yttrium cobalt carbide YCoC in No. 131
functional: PBEsol
remark: the magnetic order is undecided
maximum local magnetic moment: 0.33 μB
magnetization: 0.09 T
Fermi-level spin polarization magnitude: 36 %
energy of the lowest non-ferromagnetic order relative to the ferromagnetic state: -2 meV per magnetic atom

FeSc2TaS6 in I-4m2
functional: r²SCAN+rVV10
remark: the magnetic order is undecided
maximum local magnetic moment: 3.48 μB
magnetization: 0.00 T
Fermi-level spin polarization magnitude: 0.00 %

yttrium iron molybdenum oxide Y₂FeMoO₆ in No. 14
functional: r²SCAN+U
maximum local magnetic moment: 3.43 μB
magnetization: 0.20 T
energy of the lowest non-ferromagnetic order relative to the ferromagnetic state: -29 meV per magnetic atom

CuCd4O5 in P-1
functional: r²SCAN+U
maximum local magnetic moment: 0.67 μB
magnetization: 0.00 T
energy of the lowest non-ferromagnetic order relative to the ferromagnetic state: -1 meV per magnetic atom

titanium niobium antimonide Ti₃Nb₂Sb in No. 164
functional: r²SCAN
remark: the magnetic order is undecided
maximum local magnetic moment: 1.07 μB
magnetization: 0.00 T
Fermi-level spin polarization magnitude: 0.00 %

SrV₂O₄Se₂ in No. 1
functional: r²SCAN
remark: the magnetic order is undecided
maximum local magnetic moment: 1.27 μB
magnetization: 0.23 T
Fermi-level spin polarization magnitude: 78 %
energy of the lowest non-ferromagnetic order relative to the ferromagnetic state: 0.0 meV per magnetic atom

cesium cobalt oxide CsCoO₂ in No. 122
functional: HSE06
maximum local magnetic moment: 2.83 μB
magnetization: 0.00 T
energy of the lowest non-ferromagnetic order relative to the ferromagnetic state: -265.3 meV per magnetic atom
lab value: CsCoO2 (Cmce): ordered moment 2.628 μB (for Co, 300 K, neutron powder diffraction)

(H₃O)Fe₂O(AsF₅)(AsF₆)₃F₂ in No. 11
functional: r²SCAN+U+rVV10
maximum local magnetic moment: 3.77 μB
magnetization: 0.00 T
energy of the lowest non-ferromagnetic order relative to the ferromagnetic state: -218.7 meV per magnetic atom